| Crystal | Symmetry | Case | Method | Remark | Result | experiment |
|---|---|---|---|---|---|---|
| Ca₂Ge₃O₈ | C2/m, No. 12 | - | r2SCAN+U | - | bulk modulus K 148 GPa | - |
| ScHf₂N₃ | P3̄m1, No. 164 | (101̄2) facet | r2SCAN | - | workfunction 1.93 eV | - |
| monoclinic ZnWO₄ | - | temperature: 300 | HSE06 | - | κ_L along the highest-κ_L direction (BTE, HSE06, 300 K) 5.54 W m-1 K-1; κ_L,avg (300 K, isotopically pure, BTE, HSE06) 3.67 W m-1 K-1; fractional four-phonon scattering rate Γ_4/Γ_tot of heat-carrying phonons at room temperature from the HSE06 Boltzmann transport equation (BTE) 11.0 %; phonon MFP at 50% of cumulative κ_L at room temperature from the HSE06 Boltzmann transport equation 8.1 nm; lattice contribution to the a-axis thermal conductivity at room temperature (HSE06 + BTE) 3.55 W m-1 K-1; κ_L along b at room temperature (BTE, HSE06) 1.94 W m-1 K-1 | thermal conductivity = 4.54 W/(m K) (along c, 300 K, steady-state longitudinal heat flow) |
| ordered CdGe₀.₅Si₀.₅P₂ | I4̄, No. 82 | gap: HSE06, wavelength: 193, period: 100, width: 30, height: 150 | an index that was given by hand | with an index that was given by hand | wire-grid polarizer extinction ratio at 193 nm 18.1 dB; pass-axis transmittance of the wire grid at 193 nm 33 %; n (film, λ = 193 nm) 1.38; k_film(193 nm) 2.53 | - |
| Ag₂SnTeSe₂ | Cmc2₁, No. 36 | - | HSE06+D3 | with a line 80% as strong at 263 cm⁻¹ | strongest IR-active phonon frequency from the HSE06 hybrid functional 162 cm⁻¹ | - |
| Y₂CoSi₂ | C2/m, No. 12 | - | r2SCAN, for the best-conducting or the mean polarisation | above a zero of ε1 at 0.57 eV that is too damped to count | first plasmon energy E_p (best-conducting or mean polarisation) 15.86 eV | - |
| chalcopyrite CuBSe2 | I-42d | - | r2SCANh | - | E_form -0.23 eV per atom | - |
| AlGeSe | R3̄m, No. 166 | - | HSE06 | - | theoretical band-gap energy 1.40 eV | - |
| MnPt₁₂In₃ | Im3̄m, No. 229 | - | r2SCAN | - | volume per atom 15.9 Å³/atom | - |
| Sc₃Ti₅N₈ | R3̄m, No. 166 | - | linear response in r2SCAN | - | electron-phonon coupling parameter λ_el-ph 0.54 | - |
| Rh7Ir2 | P-31m | (0001) surface | r2SCAN+rVV10 | - | workfunction 5.17 eV | - |
| CeSi | Pnma, No. 62 | - | r2SCAN | - | volume per atom 24.4 Å³/atom | volume = 24.42 Å³/atom (diffraction) |
| ilmenite-type CoMnO₃ | - | - | PBEsol+DMFT at 600 K with no U on the anions, paramagnetic, at long wavelengths | - | DMFT refractive index n in the long-wavelength limit 2.67 | - |
| ordered Cd₀.₂Zn₀.₈Te | P3m1, No. 156 | - | HSE06 | - | E_form -0.60 eV per atom | - |
| Ca₄Ta₆O₁₉ | I23, No. 197 | - | r2SCAN+rVV10 | - | crystal density 6.56 g/cm3; ΔE vs. competing phases 127 meV per atom; atomisation energy per atom 7.09 eV per atom | - |
| Bi₂MgSnO₆ | P2₁/c, No. 14 | temperature: 300 | Boltzmann equation in the hybrid HSE06 | - | directionally averaged HSE06 κ_L at room temperature 1.3 W m-1 K-1; HSE06-BTE phonon thermal conductivity at room temperature, minimised over all directions 1.26 W m-1 K-1; κ_L,max/κ_L,min at room temperature (HSE06, BTE) 1.10; avg. phonon linewidth/frequency (300 K, BTE, HSE06) 7.35 %; coherence (tunnelling) conductivity normalised to total κ_L at room temperature (HSE06 + BTE) 44.03 % | - |